Simulation summary

SiCl₄ (I4̄3m)
functional: PET-OMat-S+D3(BJ) (machine-learned potential)
G_VRH: 3.01 GPa
isotropic Young's modulus in the Voigt–Reuss–Hill (VRH) scheme: 7.27 GPa
elastic stiffness c11: 6.02 GPa
elastic stiffness c12: 3.19 GPa
elastic stiffness c44: 4.97 GPa
isotropic Poisson ratio (VRH): 0.207

intermetallic HfCrPd₆ (P4/mmm)
functional: MACE-MPA-0 (machine-learned potential)
G_VRH: 77.22 GPa
isotropic Young's modulus in the Voigt–Reuss–Hill (VRH) scheme: 199.7 GPa
elastic stiffness c11: 237.9 GPa
elastic stiffness c12: 125.7 GPa
elastic stiffness c13: 124.1 GPa
elastic stiffness c33: 226.1 GPa

strontium calcium rhodium sulfide Sr₂CaRhS₆ (P2₁/c)
functional: PET-OMat-S (machine-learned potential)
G_VRH: 21.79 GPa
isotropic Young's modulus in the Voigt–Reuss–Hill (VRH) scheme: 57.76 GPa
isotropic Poisson ratio (VRH): 0.326
polycrystalline longitudinal sound velocity: 4.760 km/s
transverse wave speed c_T in a polycrystalline solid: 2.421 km/s
Debye temperature from elastic constants: 284.8 K

BaCaPCl (R3m)
functional: r²SCAN
G_VRH: 16.18 GPa
isotropic Young's modulus in the Voigt–Reuss–Hill (VRH) scheme: 41.74 GPa
elastic stiffness c11: 60.21 GPa
elastic stiffness c12: 24.36 GPa
elastic stiffness c13: 20.77 GPa

cesium rubidium ruthenium fluoride Cs₂RbRuF₆ (I4/m)
functional: PET-OMat-S (machine-learned potential)
G_VRH: 5.53 GPa
isotropic Young's modulus in the Voigt–Reuss–Hill (VRH) scheme: 15.70 GPa
elastic stiffness c11: 43.77 GPa
elastic stiffness c12: 33.24 GPa
elastic stiffness c13: 19.65 GPa
elastic stiffness c33: 60.37 GPa

strontium lead hydride Sr₃PbH₂ (Cmcm), in the Ca₃PbH₂ lattice
functional: SevenNet-l3i5 (machine-learned potential)
G_VRH: 20.09 GPa
isotropic Young's modulus in the Voigt–Reuss–Hill (VRH) scheme: 53.11 GPa
isotropic Poisson ratio (VRH): 0.322
polycrystalline longitudinal sound velocity: 3.656 km/s
transverse wave speed c_T in a polycrystalline solid: 1.874 km/s
Debye temperature from elastic constants: 220.3 K

LuCr4C4 (I4/m)
functional: SevenNet-0 (machine-learned potential)
G_VRH: 64.83 GPa
isotropic Young's modulus in the Voigt–Reuss–Hill (VRH) scheme: 172.1 GPa
elastic stiffness c11: 254.8 GPa
elastic stiffness c12: 117.0 GPa
elastic stiffness c13: 126.4 GPa
elastic stiffness c33: 247.1 GPa

CrNi3S4 (P-43m)
functional: PET-OMat-S (machine-learned potential)
G_VRH: 26.88 GPa
isotropic Young's modulus in the Voigt–Reuss–Hill (VRH) scheme: 70.40 GPa
elastic stiffness c11: 121.1 GPa
elastic stiffness c12: 31.87 GPa
elastic stiffness c44: 18.91 GPa
isotropic Poisson ratio (VRH): 0.310

Co5Cu7 (Cmmm)
functional: SevenNet-l3i5 (machine-learned potential)
G_VRH: 61.22 GPa
isotropic Young's modulus in the Voigt–Reuss–Hill (VRH) scheme: 166.6 GPa
isotropic Poisson ratio (VRH): 0.361
polycrystalline longitudinal sound velocity: 5.609 km/s
transverse wave speed c_T in a polycrystalline solid: 2.618 km/s
Debye temperature from elastic constants: 389.3 K

CsHN₂MoO₉ (P2₁/c)
functional: r²SCAN
G_VRH: 3.53 GPa
isotropic Young's modulus in the Voigt–Reuss–Hill (VRH) scheme: 9.37 GPa
isotropic Poisson ratio (VRH): 0.328
polycrystalline longitudinal sound velocity: 2.155 km/s
transverse wave speed c_T in a polycrystalline solid: 1.090 km/s

Al₃In₃Sb₄As₂ (P3m1)
functional: GGA-PBEsol
G_VRH: 24.86 GPa
isotropic Young's modulus in the Voigt–Reuss–Hill (VRH) scheme: 64.19 GPa
elastic stiffness c11: 87.75 GPa
elastic stiffness c12: 35.79 GPa
elastic stiffness c13: 29.05 GPa
elastic stiffness c33: 97.84 GPa

magnesium mercury sulfide MgHg₅S₆ (C222)
functional: PET-MAD-S 1.6 (machine-learned potential)
G_VRH: 13.12 GPa
isotropic Young's modulus in the Voigt–Reuss–Hill (VRH) scheme: 36.44 GPa
isotropic Poisson ratio (VRH): 0.389
polycrystalline longitudinal sound velocity: 3.303 km/s
transverse wave speed c_T in a polycrystalline solid: 1.409 km/s
Debye temperature from elastic constants: 161.0 K

cesium rubidium palladium carbide CsRbPdC₂ (P3m1)
functional: LDA
G_VRH: 14.54 GPa
isotropic Young's modulus in the Voigt–Reuss–Hill (VRH) scheme: 38.79 GPa
elastic stiffness c11: 38.47 GPa
elastic stiffness c12: 22.46 GPa
elastic stiffness c13: 13.64 GPa

Li₂TeI₆ (R3̄)
functional: PET-MAD-S 1.6+D3(BJ) (machine-learned potential)
G_VRH: 9.04 GPa
isotropic Young's modulus in the Voigt–Reuss–Hill (VRH) scheme: 22.25 GPa
elastic stiffness c11: 35.07 GPa
elastic stiffness c12: 8.53 GPa
elastic stiffness c13: 5.63 GPa
elastic stiffness c33: 19.65 GPa

aluminum antimonide AlSb (Pa3̄)
functional: PET-OMat-S (machine-learned potential)
G_VRH: 23.85 GPa
isotropic Young's modulus in the Voigt–Reuss–Hill (VRH) scheme: 60.90 GPa
elastic stiffness c11: 78.30 GPa
elastic stiffness c12: 29.08 GPa
elastic stiffness c44: 23.35 GPa
isotropic Poisson ratio (VRH): 0.277
lab value: AlSb (F-43m): shear modulus = 31.9 GPa, Young's modulus = 83 GPa (polycrystal, 298 K), Poisson's ratio = 0.26 (polycrystal, 298 K)

cobalt niobium silicide CoNb₂Si₂ (C2/m)
functional: PET-OMat-S (machine-learned potential)
G_VRH: 109.5 GPa
isotropic Young's modulus in the Voigt–Reuss–Hill (VRH) scheme: 277.9 GPa
isotropic Poisson ratio (VRH): 0.269
polycrystalline longitudinal sound velocity: 7.062 km/s
transverse wave speed c_T in a polycrystalline solid: 3.969 km/s
Debye temperature from elastic constants: 540.7 K

VPO5 (C2/c)
functional: PET-OMAD-S (machine-learned potential)
G_VRH: 49.71 GPa
isotropic Young's modulus in the Voigt–Reuss–Hill (VRH) scheme: 122.5 GPa
energy per atom referenced to the P4/nmm structure: 40.29 meV atom⁻¹
isotropic Poisson ratio (VRH): 0.232
polycrystalline longitudinal sound velocity: 6.543 km/s
transverse wave speed c_T in a polycrystalline solid: 3.863 km/s

intermetallic Pd₆Pt (C2/m), in the Rh₆Pt lattice
functional: MACE-MPA-0 (machine-learned potential)
G_VRH: 74.28 GPa
isotropic Young's modulus in the Voigt–Reuss–Hill (VRH) scheme: 202.8 GPa
isotropic Poisson ratio (VRH): 0.365
polycrystalline longitudinal sound velocity: 5.028 km/s
transverse wave speed c_T in a polycrystalline solid: 2.319 km/s
Debye temperature from elastic constants: 320.3 K

Ag2CuSnTe4 (Ama2)
functional: PET-OMat-S (machine-learned potential)
G_VRH: 10.27 GPa
isotropic Young's modulus in the Voigt–Reuss–Hill (VRH) scheme: 28.43 GPa
max. Γ phonon freq. (computed cell): 167.1 cm-1
energy relative to the I4̄2m ordering: 0.714 meV atom⁻¹
isotropic Poisson ratio (VRH): 0.385
polycrystalline longitudinal sound velocity: 3.034 km/s

B₂PSb (R3m)
functional: r²SCAN
G_VRH: 115.0 GPa
isotropic Young's modulus in the Voigt–Reuss–Hill (VRH) scheme: 265.4 GPa
elastic stiffness c11: 285.1 GPa
elastic stiffness c12: 50.90 GPa
elastic stiffness c13: 38.12 GPa

LaH₂I (R3̄m)
functional: rev-vdW-DF2
G_VRH: 19.99 GPa
isotropic Young's modulus in the Voigt–Reuss–Hill (VRH) scheme: 49.63 GPa
elastic stiffness c11: 98.89 GPa
elastic stiffness c12: 26.21 GPa
elastic stiffness c13: 8.25 GPa

potassium aluminum hydride K₂AlH₅ (P4/mmm)
functional: LDA
G_VRH: 18.25 GPa
isotropic Young's modulus in the Voigt–Reuss–Hill (VRH) scheme: 44.00 GPa
elastic stiffness c11: 49.58 GPa
elastic stiffness c12: 1.69 GPa
elastic stiffness c13: 13.93 GPa

lanthanum ruthenium cobalt silicide LaRuCoSi₂ (I4̄m2)
functional: PET-OMat-S (machine-learned potential)
G_VRH: 74.58 GPa
isotropic Young's modulus in the Voigt–Reuss–Hill (VRH) scheme: 185.5 GPa
elastic stiffness c11: 234.6 GPa
elastic stiffness c12: 106.9 GPa
elastic stiffness c13: 75.67 GPa
elastic stiffness c33: 144.9 GPa

tungsten arsenide WAs (Pnma), in the WP lattice
functional: CHGNet 0.3.0 (machine-learned potential)
G_VRH: 55.72 GPa
isotropic Young's modulus in the Voigt–Reuss–Hill (VRH) scheme: 160.1 GPa
isotropic Poisson ratio (VRH): 0.436
polycrystalline longitudinal sound velocity: 5.804 km/s
transverse wave speed c_T in a polycrystalline solid: 1.952 km/s
Debye temperature from elastic constants: 269.9 K

intermetallic TiMo₅NiPt (Pmm2)
functional: SevenNet-0 (machine-learned potential)
G_VRH: 66.81 GPa
isotropic Young's modulus in the Voigt–Reuss–Hill (VRH) scheme: 183.7 GPa
isotropic Poisson ratio (VRH): 0.374
polycrystalline longitudinal sound velocity: 5.630 km/s
transverse wave speed c_T in a polycrystalline solid: 2.523 km/s
Debye temperature from elastic constants: 340.2 K

intermetallic LaNi₂Ga (P6₃/mmc)
functional: SevenNet-l3i5 (machine-learned potential)
G_VRH: 28.84 GPa
isotropic Young's modulus in the Voigt–Reuss–Hill (VRH) scheme: 77.98 GPa
elastic stiffness c11: 145.4 GPa
elastic stiffness c12: 73.12 GPa
elastic stiffness c13: 60.68 GPa
elastic stiffness c33: 117.6 GPa

face-centered cubic Ar
functional: r2SCAN+D3(BJ)
G_VRH: 1.90 GPa
isotropic Young's modulus in the Voigt–Reuss–Hill (VRH) scheme: 4.75 GPa
elastic stiffness c11: 4.67 GPa
elastic stiffness c12: 2.42 GPa
elastic stiffness c44: 2.70 GPa
lab value: shear modulus = 1 GPa (solid, 76.8 K, Hill average of single-crystal elastic constants), Young's modulus = 3.5 GPa (solid, 0 K), C11 = 2.33 GPa (single crystal, 82 K, Brillouin scattering), C12 = 1.49 GPa (fcc, single crystal, 82 K, Brillouin scattering), C44 = 0.98 GPa (solid, single crystal, 80 K)

Ga₆AsSb₅ (Pmm2)
functional: PET-OMat-S (machine-learned potential)
G_VRH: 29.44 GPa
isotropic Young's modulus in the Voigt–Reuss–Hill (VRH) scheme: 72.69 GPa
isotropic Poisson ratio (VRH): 0.235
estimated Vickers hardness (empirical correlation): 4.445 GPa
polycrystalline longitudinal sound velocity: 4.013 km/s
transverse wave speed c_T in a polycrystalline solid: 2.363 km/s

Se₂F (C2/m)
functional: vdW-DF3-opt1
remark: doubtful: the smearing may have much effect on the result
G_VRH: 12.60 GPa
isotropic Young's modulus in the Voigt–Reuss–Hill (VRH) scheme: 32.96 GPa

TiSeS₄ (P2/m), in the ZrSeS₄ lattice
functional: PET-OMAD-S+D3(BJ) (machine-learned potential)
G_VRH: 19.43 GPa
isotropic Young's modulus in the Voigt–Reuss–Hill (VRH) scheme: 44.65 GPa
isotropic Poisson ratio (VRH): 0.149

Ni4Au5 (I4/mmm)
functional: SevenNet-0 (machine-learned potential)
remark: doubtful: it relaxed to a cell whose proportions differ from the given one's by over 8%
G_VRH: 22.78 GPa
isotropic Young's modulus in the Voigt–Reuss–Hill (VRH) scheme: 65.11 GPa
elastic stiffness c11: 183.9 GPa
elastic stiffness c12: 149.6 GPa
elastic stiffness c13: 142.9 GPa
elastic stiffness c33: 156.1 GPa

Ta7Au6 (R-3m)
functional: PET-OMAD-S (machine-learned potential)
G_VRH: 39.71 GPa
isotropic Young's modulus in the Voigt–Reuss–Hill (VRH) scheme: 112.2 GPa
elastic stiffness c11: 283.9 GPa
elastic stiffness c12: 192.6 GPa
elastic stiffness c13: 163.6 GPa
elastic stiffness c33: 320.9 GPa